First-principles data

* Ba2MnReO6 [Fm-3m]: r2SCAN meta-GGA theoretical density 7.47 g/cm3, E_hull (compound itself excluded from the hull) -11 meV/atom, cohesive energy 5.70 eV per atom, D(E_F) 0.31 per eV per atom
* K2NaGaAs2 [Ibam]: r2SCAN+rVV10 mean atomic volume 26.8 Å3/atom [expt.: volume = 27.31 Å³/atom (diffraction)]
* half-Heusler TiPtSn: HSE06 hybrid DFT calculated E_g^dir 2.21 eV
* MnReBr6 [P-31m]: r2SCAN+U+rVV10 theoretical density 5.11 g/cm3
* BaCu2F7 [Imma]: r2SCAN meta-GGA mean atomic volume 15.3 Å3/atom
* Mg2MnPt3 [P4/mmm]: r2SCAN meta-GGA magnetic moment 0.00 μB/atom
* KBiPt2O6 [Cm]: r2SCAN+rVV10 mean atomic volume 17.0 Å3/atom
* Co2Mn3TiO8 [C2/m]: r2SCAN meta-GGA largest atomic magnetic moment 3.92 μ_B, magnetization 0.54 T, magnitude of the spin polarisation P at the Fermi energy 100 %, ferromagnetic stabilization energy relative to the lowest competing magnetic order -107 meV per magnetic atom
* half-Heusler HoNiBi: DFT (PBE) (remark: 4f moments left out) magnetic moment 0.00 μB/atom
* NaH2F3 [P-1]: r2SCAN+rVV10 magnetic moment 0.00 μB/atom
* Li3IrO4 [P-1]: DFT (PBE) largest atomic magnetic moment 0.29 μ_B, magnetization 0.00 T, magnitude of the spin polarisation P at the Fermi energy 0.0 %, ferromagnetic stabilization energy relative to the lowest competing magnetic order -7.4 meV per magnetic atom
* Rb2CuMnF6 [I4/mmm]: r2SCAN+U magnetic moment 0.40 μB/atom
* RbNi3O6 [C2/m]: r2SCAN meta-GGA formation enthalpy -1.20 eV per atom
* PtSi2O6 [P42/mnm]: r2SCAN+rVV10 theoretical density 7.33 g/cm3, E_hull (compound itself excluded from the hull) 111 meV/atom, cohesive energy 5.80 eV per atom
* BiThOF5 [P21/m]: r2SCAN meta-GGA magnetic moment 0.00 μB/atom
* BaCaSi [Pnma]: r2SCAN+rVV10 theoretical density 3.49 g/cm3, E_hull (compound itself excluded from the hull) -38 meV/atom, cohesive energy 3.64 eV per atom
* U2Fe3Si5 [Ibam]: r2SCAN meta-GGA magnetic moment 0.00 μB/atom
* InGeTe3 [P-31m]: r2SCAN+rVV10 magnetic moment 0.00 μB/atom
* Fe3CrO6 [Cmc21]: r2SCAN+U formation enthalpy -1.83 eV per atom
* Mn3InCr2O9 [P63cm]: r2SCAN meta-GGA largest atomic magnetic moment 3.08 μ_B, magnetization 0.74 T, ferromagnetic stabilization energy relative to the lowest competing magnetic order -78 meV per magnetic atom
* MgMnIr2 [Fm-3m]: r2SCAN meta-GGA largest atomic magnetic moment 3.60 μ_B, magnetization 0.00 T, magnitude of the spin polarisation P at the Fermi energy 0.0 %, ferromagnetic stabilization energy relative to the lowest competing magnetic order -175 meV per magnetic atom
* RbBe3H7 [C2]: r2SCAN meta-GGA formation enthalpy -0.16 eV per atom
* SrMgF4 [Cmcm]: PBE0 calculated bandgap 9.30 eV
* CsSrP [P4/nmm]: r2SCAN+rVV10 magnetic moment 0.00 μB/atom
* Li7Cu2Ga [Imma], no spin: r2SCAN meta-GGA formation enthalpy -0.05 eV per atom
* Eu2PI [R-3m]: r2SCAN+U, with Eu²⁺ and U = 5 eV lowest empty 4f level in r2SCAN+U 9.6 eV, top of the occupied 4f states (r2SCAN+U) -0.8 eV
* In2SnTe2 [R-3m]: r2SCAN+rVV10 formation enthalpy -0.28 eV per atom
* LuVO3 [Cc]: r2SCAN meta-GGA theoretical density 7.96 g/cm3, cohesive energy 6.72 eV per atom
* MnO2 [Cmcm]: r2SCAN+U mean atomic volume 10.2 Å3/atom [expt.: MnO2 (P42/mnm): volume = 9.24 Å³/atom (diffraction)]
* NaLi3Te2 [Pmn21]: r2SCAN meta-GGA mean atomic volume 23.1 Å3/atom
* TlGaO2 [R32]: HSE06 hybrid DFT mean atomic volume 15.9 Å3/atom
* CuGaSiSe4 [I-4]: r2SCAN+rVV10 formation enthalpy -0.52 eV per atom